CdGa2SnO6 in C2/c was studied in HSE, where its computed band gap equals 3.31 eV.
Ba2AgAuAs2 in P-6m2 was studied in r²SCAN, where its density of states within about 0.2 eV of the Fermi level equals 0.022 states/eV per atom.
Ag₂HgSiS₄ in Pmn2₁ was studied in GGA-PBEsol, where its energy of formation equals -0.35 eV per atom.
Within LDA, V2Ru in Cmcm (remark: doubtful: it includes the strain energy of another functional's geometry) is found to have an energy of formation of -0.28 eV per atom.
Within PET-OMat-S+D3(BJ) (machine-learned potential), the BeZn₃Se₄ (100) surface in I4̄2m (11.0 Å thick layer) is found to have a surface energy of 1.26 J/m².
Within rVV10, La₂PbI₂ in R3̄m (remark: without LO-TO splitting) is found to have a top optical phonon of 138 cm⁻¹.
Within GGA-PBEsol, Co₃OsGa in Cm is found to have an energy of formation of 0.00 eV per atom.
Within HSE, MgY₂F₈ in C2/m is found to have a volume of 13.0 Å³ per atom.
The (10-10) surface of In3Ga4Ge2 in P-62m (18.8 Å film) was studied in SG4 (remark: doubtful: it includes the strain energy of another functional's geometry), where its surface energy equals 0.65 J/m².
A neutral Sb antisite on the Cu site in Zr₅CuSb₃ in P6₃/mcm (36-atom simulation cell, with respect to the elemental phases) was studied in optPBE-vdW (remark: doubtful: it includes the strain energy of another functional's geometry), where its defect formation energy equals -0.18 eV.
The (100) surface of Mg5In2Ga in I4/mmm (6.7 Å film) was studied in HSE (remark: doubtful), where its density of states within about 0.2 eV of the Fermi level equals 0.433 states/eV per atom.
Within LDA, neutral interstitial B in ordered Hf₀.₅Zr₂Ti₀.₅Si₂ in P4/m (supercell of 30 atoms) is found to have a density of states within about 0.4 eV of the Fermi level of 0.675 states/eV per atom.
MgMn₂F₆ in R3̄ was studied in GGA-PBEsol, where its largest spin moment on one atom equals 4.279 μB.
Within r²SCAN, Ba₂CuAgF₁₂ in C2/m is found to have an energy of formation of -2.33 eV per atom.
A neutral Si-on-Ga antisite in PtGaSi in F-43m (48-atom cell, from the pure elements) was studied in GGA-PBEsol, where its defect formation energy equals -0.20 eV.
Within HSE, B on the O site (site 2 of 3) in Fe₃O₄ in Amm2 (on 1 of 24 sublattice sites) (remark: doubtful: it includes the strain energy of another functional's geometry) is found to have a substitution energy of 6.37 eV.
Au on the Cu site (site 1 of 4) in Pt₅Cu₄ in P1 (on 1 of 16 sublattice sites) was studied in WC (remark: doubtful: it includes the strain energy of another functional's geometry), where its substitution energy equals 0.41 eV.
WSSe in Pnnm was studied in DD-RSH-CAM, where its computed widest gap near the Fermi level equals 1.498 eV and its computed gap between filled and empty levels equals 1.498 eV. In experiments on WSSe (P3m1), the optical gap is 1.84 eV (film, 1 layer, photoluminescence band centre).
Fe substituting for Zn in Sc4ZnN3 in P63/mmc (25% Fe) was studied in GGA-PBEsol (remark: doubtful: the run may have ended in a false, metastable or unconverged electronic or spin state), where its spin polarisation near the Fermi level equals -17.71 % and its net spin moment of the cell equals 2.18 μB.
Within r2SCAN+rVV10, the neutral Ba vacancy (site 2 of 2) in Ba₃ScFe₂O₉ in P3̄m1 (30-atom simulation cell, with respect to the elemental phases) is found to have a defect formation energy of 9.38 eV.
Within SevenNet-l3i5 (machine-learned potential), NiCo3Ru in Cmcm is found to have a transverse speed of sound in a polycrystal of 2.728 km/s and an elastic Debye temperature of 405.8 K.
LaScGa₂ in P4/mmm was studied in r²SCAN, where its lattice constant a equals 3.550 Å and its lattice constant c equals 7.123 Å.
A neutral Pd-on-Sb antisite (9-fold site) in SrPd6Sb4 in P-6m2 (33-atom cell) was studied in r²SCAN, where its mean outward shift of the defect site's first shell of neighbours equals 0.069 Å and its largest shift of a host atom equals 0.084 Å.
A two-dimensional structure of VSnS₄ in C2/m (1 ML) was studied in HISS (remark: doubtful: the cells may be in different spin or electronic states, so their differences needn't come from the stated change), where its computed band gap equals 0.60 eV.